Tl3Y2LaS3TeSe2 in No. 8 by r2SCAN meta-GGA -> volume 30 Å³/atom
Ti2ZrHfS8 in No. 156, -2% uniaxial strain along [11-20] by MACE-MPA-0+D3(BJ) (machine-learned potential) -> volume 20 Å³/atom
L12 Pd3Pt by PET-OMAD-S (machine-learned potential) -> volume 15 Å³/atom
Al2PdIr2FeTi2 in No. 115, -2% biaxial strain in the (001) plane by DFT (PBEsol) -> volume 14 Å³/atom
Zr2Cu2GeSiP2 in P-4m2 by r2SCAN+D3(BJ) -> volume 15 Å³/atom
α-titanium in No. 194, +1% uniaxial strain along [0001] by GFN1-xTB (tight binding) -> volume 18 Å³/atom [observed: unstrained Ti (P63/mmc): volume 17.64 Å³/atom (diffraction)]
HfTiZnIn in P4mm by DFT (PBEsol) -> volume 18 Å³/atom
InIrO4 in No. 14 by DFT (PBEsol) -> volume 12 Å³/atom
SrIrZn2 in R3m, -4.5% biaxial strain in the (0001) plane by SG4 -> volume 20 Å³/atom
Ir2RhNb in No. 123 by HSE06 hybrid DFT -> volume 14 Å³/atom
NiCo2Si2 in P3m1 by DFT-LDA -> volume 11 Å³/atom
Hg4CdSSeTe3 in No. 8 by DFT (PBEsol) -> volume 31 Å³/atom
NbZrAs in No. 139, -1.6% biaxial strain in the (001) plane by HSE06 hybrid DFT -> volume 18 Å³/atom
Cu3AsSe3S in R3m, at 1 GPa by r2SCAN meta-GGA -> volume 20 Å³/atom
silver gallium ditelluride in No. 122 by DFT (PBEsol) -> volume 30 Å³/atom [observed: volume 29.51 Å³/atom (diffraction)]
PbCdF6 in No. 148 by DFT (PBEsol) -> volume 12 Å³/atom
GaY3N in No. 221, +0.8% uniaxial strain along [001] by HSE06 hybrid DFT -> volume 21 Å³/atom
rock-salt ZnO in Fm-3m by r2SCAN+D3(BJ) -> volume 10 Å³/atom [observed: ZnO (P63mc): volume 11.90 Å³/atom (293 K, diffraction)]
ScRhNiIn in F-43m by BLYP -> volume 17 Å³/atom
Tl3Ga3SeS2Te3 in P1, at 1 GPa by DFT-LDA -> volume 25 Å³/atom
fcc copper by HSE06 hybrid DFT -> volume 12 Å³/atom [observed: volume 11.83 Å³/atom (diffraction)]
wurtzite beryllium sulphide in No. 186 by DFT-LDA -> volume 14 Å³/atom
CdRb2F4 in No. 139, +0.8% biaxial strain in the (001) plane by SevenNet-0 (machine-learned potential) -> volume 21 Å³/atom
Zr3TeS3Se2 in No. 8 by DFT-LDA -> volume 24 Å³/atom